First-principles data

## HfTa2O6 (hafnium tantalum oxide) (space group P-3m1)
r²SCAN results
remark: doubtful: it includes the strain energy of another functional's geometry
formation energy: -2.99 eV atom⁻¹

## Al1 Ga3 N2 P2 (space group Pm)
PBEsol results
remark: doubtful
modulus of rigidity (Hill average): 65.44 GPa
Young's modulus (Voigt–Reuss–Hill average): 166.0 GPa
Poisson's ratio (Voigt–Reuss–Hill average): 0.268
empirically predicted hardness HV: 9.882 GPa
longitudinal sound speed in the polycrystalline material: 6.771 km/s
vt (polycrystal): 3.811 km/s

## SnSb2S2Te2 (space group R3m), sheet, 1 layer
r²SCAN results
remark: doubtful
IP: 4.59 eV

## A15 Ti3Au, neutral H interstitial, 32-atom host supercell
WC results
density of states within about 0.4 eV of the Fermi energy: 1.058 states/eV per atom

## Mg2Bi3SbO12 (space group Cmm2)
SevenNet-l3i5 (machine-learned potential) results
mean atomic volume: 13.0 Å³ per atom

## monoclinic BiSbO4 (space group C2/c), Pb substituting for Bi, 16.7% Pb
PBE results
net magnetic moment of the simulation cell (spin only): 1 Bohr magnetons
highest spin moment of any atom: 0.226 Bohr magnetons

## GeSi3 (space group R3m), (11-20) surface, 7.8 Å film, hydrogen-capped
PBE results
EA: 3.46 eV

## Li2AgGe (space group Fm-3m)
PBEsol results
calculated energy band gap: 0.00 eV

## In4AlGaAs6 (indium aluminum gallium arsenide) (space group Cm), neutral vacant In site (site 2 of 2), 36-atom host supercell
PBEsol results
calculated occupied-unoccupied gap: 0.000 eV

## GaSe (space group P-6m2), sheet, 4 layers
r²SCAN+D3(BJ) results
IP: 5.44 eV
experimental value: GaSe (P-6m2): ionisation energy 5.4 eV (ultraviolet photoemission in ultrahigh vacuum)

## Br2 Cd1 I2 Mg1 (space group Pmm2)
PBE0@PBE results
calculated largest gap near EF: 3.974 eV
calculated occupied-unoccupied gap: 3.974 eV

## iridium(IV) oxide (space group P4_2/mnm), neutral vacant O site, 24-atom host supercell, Ir-rich regime
LDA results
remark: doubtful: it includes the strain energy of another functional's geometry
E_form: 2.84 eV

## Br3 Cl3 Cr2, sheet
revPBE results
net spin moment: 0.75 μB per atom

## F8 Ge1 Sn3 (space group C2)
PET-MAD-S 1.6 (machine-learned potential) results
formation energy: -2.35 eV atom⁻¹

## trilithium antimonide (space group Fm-3m), neutral vacant Li site (next to 8 Li), 32-atom host supercell, Sb-rich regime
PET-OMat-S (machine-learned potential) results
E_form: -0.10 eV

## (11-20) silver chromium diselenide surface (space group R3m), 7.5-Å-thick slab
PBEsol results
highest spin moment of any atom: 3.333 Bohr magnetons

## Mg-Cd-Cu compound MgCdCu4 (space group I-4m2)
MACE-MPA-0 (machine-learned potential) results
energy of mixing ΔE_mix (reference states: MgCu2 and CdCu2, both in space group Fd-3m): -18.68 meV/atom

## TiWO5 (space group Pmn21)
PET-MAD-S 1.6 (machine-learned potential) results
remark: without LO-TO splitting
highest-frequency Γ mode without LO–TO splitting: 994 cm-1

## Mo1 S1 Te1 (space group R3m), sheet, layer count 2
r²SCAN+D3(BJ) results
cleavage energy: 0.64 J m-2

## TaNb2C3 (tantalum niobium carbide) (space group I4/mmm), neutral vacant C site (next to 5 Nb and 1 Ta), 30-atom host supercell
PBEsol results
density of states within about 0.4 eV of the Fermi energy: 0.375 states/eV per atom

## W-Mo-Pt-Ag compound WMo3Pt2Ag2 (space group Pm)
r²SCAN results
density of states within about 0.4 eV of the Fermi energy: 0.766 states/eV per atom

## InAlN2 (indium aluminum nitride) (space group P3m1), substitutional C on the N site (next to 1 Al and 3 In), x_C = 12.5%
r²SCAN results
net magnetic moment of the simulation cell (spin only): 1 Bohr magnetons
highest spin moment of any atom: 0.310 Bohr magnetons

## Cd1 S1 Se1 Zn1 (space group P3m1)
PBE+D4+U results
calculated largest gap near EF: 1.507 eV
calculated occupied-unoccupied gap: 1.507 eV
experimental value: Cd0.5Zn0.5S0.5Se0.5 (wurtzite, P63mc): band gap 2.43 eV (film, 300 K, optical transmission)

## Fe2Ni3, (001) film, about 13 Å thick ({110} on the underlying cubic axes)
AM05 results
workfunction: 4.12 eV